Calculated properties

As measured, BiFeO3 (R3c) has a bulk modulus of 100 GPa (powder, synchrotron XRD in a diamond anvil cell at room temperature).
Q: What does r²SCAN+U give for BiFeO3 (Pna21)?
A: The incompressibility is 75 GPa.

Task: estimate the r2SCAN result for PbSn2O6 (Pbcn).
Answer: V/N 12.4 Å3/atom

Task: estimate the HSE06 result for Li6BeO4 (P42/nmc).
Answer: calculated smallest direct gap 7.15 eV

Task: estimate the r²SCAN+rVV10 result for ZrTi2O (Cmmm).
Answer: ΔE_f -1.59 eV atom⁻¹

Task: estimate the HSE06 result for NaHoSe2 (R-3m) (remark: 4f levels left out).
Answer: calculated band gap 2.63 eV

Task: estimate the r²SCAN+U result for RhMoO4 (Cmmm).
Answer: ΔE_f -1.59 eV atom⁻¹

Task: estimate the r2SCAN result for WBO3 (R-3c).
Answer: calculated band gap 1.48 eV

Q: What does r2SCAN give for the CsHgAlSe3(012) surface (P21/c)?
A: The surface energy γ is 0.10 J m⁻².

Task: estimate the HSE06 result for wolframite-type ScTaO4.
Answer: calculated band gap 5.83 eV

Task: estimate the linear response in r²SCAN result for ScTi4N5 (I4/mmm) (spin-orbit: if heavy).
Answer: λ_e-ph 0.77

Q: What does perturbation theory (r²SCAN) give for ordered Mg0.75Zn0.25Sb (P21) (temperature: 300, bands: hse06, carriers: electrons, doping: 19)?
A: The ε_∞ used in AMSET is 14.3.

Q: What does r²SCAN+rVV10 give for the Er2HfS5(011) surface (Pnma)?
A: The surface energy γ is 0.88 J m⁻².

Q: What does Boltzmann equation in r²SCAN+rVV10 give for wurtzite MgS (P63mc) (temperature: 300, grain: 20)?
A: The κ_l,avg (300 K, phonon BTE, r2SCAN) is 38.52 W/m·K, the worst-direction phonon thermal conductivity k_ph at 300 K (Boltzmann transport, r2SCAN) is 37.75 W/m·K, the max-to-min anisotropy ratio of the phonon thermal conductivity at 300 K from r²SCAN BTE calculations is 1.06, the mean ratio of phonon line width to phonon frequency at 300 K (DFT-BTE, r2SCAN) is 0.67 %, the Wigner coherence term as a fraction of the total lattice thermal conductivity at 300 K (r2SCAN, Boltzmann transport) is 0.20 % and the average lattice thermal conductivity at 300 K for a grain size of 20 nm (r2SCAN+rVV10) is 9.4 W/m·K.

Q: What does Boltzmann equation in r²SCAN give for Pt3SeS2 (P42/mmc) (temperature: 300)?
A: The κ_l,avg (300 K, phonon BTE, r2SCAN) is 43.49 W/m·K, the worst-direction phonon thermal conductivity k_ph at 300 K (Boltzmann transport, r2SCAN) is 32.64 W/m·K, the max-to-min anisotropy ratio of the phonon thermal conductivity at 300 K from r²SCAN BTE calculations is 1.50, the mean ratio of phonon line width to phonon frequency at 300 K (DFT-BTE, r2SCAN) is 0.28 % and the Wigner coherence term as a fraction of the total lattice thermal conductivity at 300 K (r2SCAN, Boltzmann transport) is 0.39 %.

Task: estimate the r2SCAN result for SrHg3Ti4O12 (P63/mcm).
Answer: theoretical density 6.44 g/cm^3, energy relative to competing phases 80 meV atom⁻¹ and cohesive energy 5.20 eV atom⁻¹

Task: estimate the HSE06 result for K4ZnSeS2 (P21/c).
Answer: net spin moment 0.00 μ_B/atom

Q: What does r2SCAN give for the PtPHS(100) surface (Pc)?
A: The surface energy γ is 0.11 J m⁻².

Task: estimate the r2SCAN result for Ag2Hg2AsI3 (Pmc21) (no spin).
Answer: theoretical density 6.43 g/cm^3 and cohesive energy 1.90 eV atom⁻¹

In experiments on GaP (F-43m), the volume is 20.24 Å³/atom (diffraction).
Q: What does r2SCAN give for zinc-blende GaP (F-43m)?
A: The V/N is 20.2 Å3/atom.

Task: estimate the PBEsol result for NbVTcRu (F-43m).
Answer: V/N 14.4 Å3/atom

Q: What does r2SCAN give for K2Na2HgSb2 (P42/mbc)?
A: The V/N is 37.6 Å3/atom.

Task: estimate the r2SCAN result for the Rb6MnInO6(11-1) surface (P21) (remark: may be polar).
Answer: surface energy γ 0.34 J m⁻²

Task: estimate the PBEsol result for NaCaN4 (I41/amd).
Answer: rigidity modulus 24 GPa and tensile modulus 63 GPa

Q: What does PBEsol give for Ca2Th4P5 (P-3m1)?
A: The net spin moment is 0.00 μ_B/atom.